First-principles data

| formula | space group | case | functional | remark | result | experiment |
|---|---|---|---|---|---|---|
| 3R-MoS2 | R3m | sheet, 2 layers | HSE06@PBE | doubtful | valence band maximum below the vacuum level 5.53 eV | MoS2 (2H monolayer, P63/mmc): ionisation energy 6.02 eV (monolayer, UPS) |
| InTl₅I₆ | - | 2D sheet | r2SCAN meta-GGA | doubtful | valence band maximum below the vacuum level 5.10 eV | - |
| Si₅C₃ | P-43m | neutral C antisite on the Si site (next to 4 Si), 32-atom simulation cell, Si-rich chemical potentials | r2SCAN meta-GGA | - | E_f -3.37 eV | - |
| GaAlNAs | P3m1 | neutral Ga-on-Al antisite (4-fold site), 32-atom cell | DFT (PBE) | - | N(E) within ~0.4 eV of E_F 0.087 states/eV per atom | - |
| LiBe₂ | Fd-3m | - | DFT (PBE) | - | lattice constant a 6.271 angstrom | - |
| InGa5P3SbAs2 | Pm | - | PET-OMat-S (machine-learned potential) | - | bulk modulus K 60 GPa | - |
| HfMoP2 | Imm2 | - | DFT (PBE) | - | N(E) within ~0.2 eV of E_F 0.199 states/eV per atom; ⟨v_F⟩ 2.949 10⁵ m/s | - |
| Ni₉PtFe₂ (0001) surface | P-3m1 | 6.2 Å thick | r2SCAN meta-GGA | doubtful | total magnetic moment per atom 1.14 μB per atom | - |
| In₆Se₅S | Cm | 2D sheet, layer number N = 1 | PBE+D3(BJ) | - | cleavage energy 0.31 J m⁻² | - |
| AlB5N6 | P31m | neutral B vacancy (site 2 of 2), 36-atom cell | DFT (PBE) | doubtful | largest local spin magnetic moment μ_spin 0.251 μB | - |
| thortveitite (scandium disilicate) | - | Sn atom occupying a Sc lattice site, 1 out of 10 | MACE-MPA-0 (machine-learned potential) | - | substitutional energy 5.76 eV | - |
| eta-Sn₄Au (001) surface | Ccce | 6.6 Å thick | DFT (PBEsol) | - | N(E) within ~0.2 eV of E_F 0.385 states/eV per atom | - |